{"formula": "trigonal BaSi2", "case": "-1.5% isotropic strain within the (0001) plane", "xc": "DFT (r2SCAN)", "V/N [Å3/atom]": 25.0, "experiment": "unstrained BaSi2 (P-3m1): volume = 25.20 Å³/atom (diffraction)"}